Simulation summary

| Compound | Space group | System | Functional | Remark | Result | measured |
|---|---|---|---|---|---|---|
| C<sub>3</sub>H<sub>6</sub>N<sub>8</sub> | P-1, triclinic | at 0.5 GPa | r²SCAN | - | calculated smallest direct gap 4.323 eV | - |
| La2Si2O7 | C2/m | - | HISS+SOC | - | calculated band gap 7.05 eV | - |
| TaRh<sub>2</sub>Al | P4/mmm, tetragonal | - | BEEF-vdW | - | elastic constant C13 154.3 GPa; elastic constant C33 326.6 GPa; elastic constant C44 123.2 GPa; Poisson's ratio (Hill average) 0.286; longitudinal speed of sound in a polycrystal 5.526 km/s; transverse speed of sound in a polycrystal 3.023 km/s | - |
| Zr<sub>3</sub>Nb<sub>3</sub>N<sub>4</sub>O<sub>6</sub> | Amm2, orthorhombic | - | r²SCAN | - | formation energy -2.43 eV per atom | - |
| TiMnFePt | Pmmm, orthorhombic | - | GGA-PBEsol | - | longest distance from Fe to its first shell of neighbours 2.787 Å | - |
| Sn<sub>4</sub>PbHgSe<sub>6</sub> | C2/m, monoclinic | - | DFT-LDA | - | calculated band gap 0.00 eV | - |
| NbNi<sub>3</sub> | R-3m, rhombohedral | - | r²SCAN | - | volume 12.1 Å³ per atom | NbNi3 (Pmmn): volume = 12.32 Å³/atom (diffraction) |
| SrRuO<sub>3</sub> | P6<sub>3</sub>mc, hexagonal | at 10 GPa | HSE | - | density of states within about 0.2 eV of the Fermi level 0.470 states/eV per atom | - |
| Mo<sub>4</sub>AlGeC<sub>2</sub> | P-6m2, hexagonal | on the lattice of Nb4AlGeC2 | HSE | - | elastic constant C33 258.2 GPa; elastic constant C44 73.92 GPa; Poisson's ratio (Hill average) 0.271; longitudinal speed of sound in a polycrystal 5.829 km/s; transverse speed of sound in a polycrystal 3.265 km/s; elastic Debye temperature 446.2 K | - |
| Ca3Cu3As2Sb | P-62m | - | r²SCAN | - | volume 19.8 Å³ per atom | - |
| scheelite-type ScVO<sub>4</sub> | - | - | SevenNet-l3i5 (machine-learned potential) | - | volume 10.8 Å³ per atom | ScVO4 (I41/amd): volume = 11.79 Å³/atom (296 K, diffraction) |
| LuBiO<sub>2</sub> | R-3m, rhombohedral | - | rMS-RPBEl | - | density of states within about 0.2 eV of the Fermi level 0.124 states/eV per atom | - |
| PtHg<sub>5</sub> | P-62m, hexagonal | - | rev-vdW-DF2 | doubtful: it includes the strain energy of another functional's geometry | formation energy 0.17 eV per atom | - |
| Sn4TiS4Se6 | P3m1 | - | rev-vdW-DF2 | doubtful: the gap is so narrow that the bands may be inverted | hole mass (harmonic mean over directions) 1.026 m_e | - |
| NbRu5Al4 | P4/mmm | at 5 GPa | M06-SX | - | calculated band gap 0.00 eV | - |
| Sc<sub>2</sub>In<sub>2</sub>AlN<sub>5</sub> | R-3m, rhombohedral | R-3m order with 25% unlike pairs | MACE-MPA-0 (machine-learned potential) | - | volume 11.5 Å³ per atom | - |